{"compound": "Ti3NP", "space_group": "I4/mcm", "method": "MACE-MPA-0 (machine-learned potential)", "mean atomic volume [Å³/atom]": 13.0}
{"compound": "ZnSnP2", "space_group": "Aem2", "lab value": "ZnSnP2 (I-42d): band gap = 1.66 eV", "method": "B1WC", "calculated band gap Eg [eV]": 1.28}
{"compound": "CrPt7", "space_group": "I4/mmm", "system": "+3% uniaxial strain along [001]", "method": "WC", "density of states within about 0.2 eV of the Fermi energy [states/eV per atom]": 1.476, "spin polarization near the Fermi level [%]": 33.53, "maximum site-projected spin moment [μ_B]": 2.664}
{"compound": "trigonal Ba3Au2Zn2P4 (barium gold zinc phosphide)", "space_group": "P-3m1, No. 164", "system": "-3% biaxial strain in the (0001) plane, other dimensions held", "method": "hybrid DFT (HSE06)", "calculated band gap Eg [eV]": 0.00}
{"compound": "cubic intermetallic NaBaHgBi", "space_group": "F-43m, No. 216", "system": "+1.5% biaxial strain in the (111) plane", "method": "DFT (r2SCAN)", "mean atomic volume [Å³/atom]": 34.2}
{"compound": "cubic Rb2LiAlH6 (rubidium lithium aluminum hydride)", "space_group": "Fm-3m, No. 225", "method": "DFT-PBEsol", "enthalpy of formation [eV/atom]": -0.29}
{"compound": "tetragonal intermetallic W5Mo3", "space_group": "P4/mmm, No. 123", "method": "EAM (force field)", "K0 [GPa]": 290}
{"compound": "orthorhombic intermetallic Ru2Ni", "space_group": "Cmcm, No. 63", "method": "DFT-PBEsol", "mean atomic volume [Å³/atom]": 12.4}
{"compound": "rhombohedral Ge2SiC", "space_group": "R-3m, No. 166", "system": "at 1 GPa", "method": "DFT (LDA)", "density of states within about 0.2 eV of the Fermi energy [states/eV per atom]": 0.201}
{"compound": "ScAgSe2", "space_group": "P-3m1", "system": "+2.25% biaxial strain in the (10-10) plane, other dimensions held", "method": "mBJ", "remark": "doubtful", "effective mass of electrons [m_e]": 0.77}
{"compound": "Zn7Se6Te", "space_group": "R3m", "method": "DFT-PBEsol", "hole effective mass (harmonic mean over directions) [m_e]": 0.263}
{"compound": "monoclinic TiPtTe4 (titanium platinum telluride)", "space_group": "P2/m, No. 10", "system": "at 1 GPa", "method": "r2SCAN+D3(BJ)", "density of states within about 0.2 eV of the Fermi energy [states/eV per atom]": 0.516}
{"compound": "monoclinic Ag2GeS3", "space_group": "Cc, No. 9", "system": "+3% biaxial strain in the (001) plane", "method": "DFT (r2SCAN)", "hole effective mass (harmonic mean over directions) [m_e]": 0.763, "ΔE vs. the undeformed cell [meV/atom]": 10.12, "average in-plane normal stress (+ tensile, − compressive) [GPa]": 2.424}
{"compound": "tetragonal CdGdAsO", "space_group": "P4/nmm, No. 129", "system": "-2.4% biaxial strain in the (001) plane, other dimensions held", "method": "PET-OMat-S (machine-learned potential)", "ΔE vs. the undeformed cell [meV/atom]": 13.22, "average in-plane normal stress (+ tensile, − compressive) [GPa]": -4.769}
{"compound": "rhombohedral MoAgCl6 (molybdenum silver chloride)", "space_group": "R-3, No. 148", "method": "PET-OMat-S (machine-learned potential)", "modulus of rigidity (Hill average) [GPa]": 5.52, "aggregate Young's modulus Y (VRH) [GPa]": 14.62, "elastic constant C11 [GPa]": 19.59, "elastic constant C12 [GPa]": 8.25, "elastic constant C13 [GPa]": 10.33, "elastic constant C33 [GPa]": 32.70}
{"compound": "monoclinic C2H4N4", "space_group": "P2_1/c, No. 14", "lab value": "a = 3.787, b = 12.409, c = 9.118 Å (single crystal, 200 K, single-crystal X-ray diffraction, on the paper's own axes)", "method": "r2SCAN+D3(BJ)", "lattice parameter b [angstrom]": 12.14, "length of lattice vector c [angstrom]": 9.141, "mass density [g/cm³]": 1.375, "avg. NN distance rNN [angstrom]": 1.112, "β angle of the conventional unit cell [deg]": 90.80, "minimum first-shell distance around H [angstrom]": 1.027}
{"compound": "monoclinic CdSbO2F", "space_group": "P2_1/m, No. 11", "method": "DD-r2SCANH", "calculated direct band gap [eV]": 3.967}
{"compound": "monoclinic AgCd2InS4 (silver cadmium indium sulfide)", "space_group": "Cm, No. 8", "method": "PBEsol+D3(BJ)", "enthalpy of formation [eV/atom]": -0.61}
{"compound": "V6CrGe", "space_group": "Pm-3", "system": "+2.4% uniaxial strain along [001]", "method": "DFT (LDA)", "density of states within about 0.2 eV of the Fermi energy [states/eV per atom]": 0.901}
{"compound": "trigonal intermetallic VWIn", "space_group": "P3m1, No. 156", "method": "RPA@r2SCAN", "enthalpy of formation [eV/atom]": 0.22}
{"compound": "Cu4PtNi", "space_group": "Pm", "method": "MACE-MPA-0 (machine-learned potential)", "remark": "without LO-TO splitting", "highest-frequency Γ mode without LO–TO splitting [cm^-1]": 231}
{"compound": "trigonal NbVInC (niobium vanadium indium carbide)", "space_group": "P-3m1, No. 164", "method": "SevenNet-l3i5 (machine-learned potential)", "elastic constant C44 [GPa]": 60.33, "Poisson's ratio νH in the Hill approximation": 0.335, "polycrystalline longitudinal sound velocity [km s⁻¹]": 5.781, "aggregate shear-wave velocity VS [km s⁻¹]": 2.879, "elastic Debye temperature θD [K]": 391.0}
{"compound": "rhombohedral intermetallic Zr2IrCo", "space_group": "R-3m, No. 166", "system": "+0.75% shear strain between [110] and [001]", "method": "MACE-MPA-0 (machine-learned potential)", "ΔE vs. the undeformed cell [meV/atom]": 0.129, "shear stress component [GPa]": 0.320}
{"compound": "tetragonal SnGa2Ir4Sr4Ge", "space_group": "I4mm, No. 107", "method": "PET-OMAD-S (machine-learned potential)", "mean atomic volume [Å³/atom]": 23.3}
{"compound": "tetragonal AgAlTe2 (silver aluminum telluride)", "space_group": "I-42d, No. 122", "lab value": "band gap = 2.2 eV (chalcopyrite)", "method": "DFT (LDA)", "calculated direct band gap [eV]": 1.257}
{"compound": "Na2SiMoN4", "space_group": "I-4", "method": "hybrid DFT (HSE06)", "mean atomic volume [Å³/atom]": 13.5}
{"compound": "BaNa6P", "space_group": "R-3m", "method": "WC", "density of states within about 0.2 eV of the Fermi energy [states/eV per atom]": 0.381}
{"compound": "Hg3Zn2S5", "space_group": "I-4m2", "system": "+0.5% uniaxial strain along [001]", "method": "PET-OMat-S (machine-learned potential)", "ΔE vs. the undeformed cell [meV/atom]": 0.067, "tension-positive uniaxial stress [GPa]": 0.179}
{"compound": "ThCr2Si2-type Pd2BaAs2", "method": "OFR2", "mean atomic volume [Å³/atom]": 20.8}
{"compound": "monoclinic C6H9BrN2S2", "space_group": "C2/c, No. 15", "method": "optB88-vdW", "remark": "doubtful: it includes the strain energy of another functional's geometry", "enthalpy of formation [eV/atom]": -0.08}
{"compound": "orthorhombic YInIr2O7 (yttrium indium iridium oxide)", "space_group": "Imma, No. 74", "method": "hybrid DFT (HSE06)", "mean atomic volume [Å³/atom]": 11.5}
{"compound": "Cu7Pb", "space_group": "Fm-3m", "method": "r2SCAN-L", "mean atomic volume [Å³/atom]": 13.6}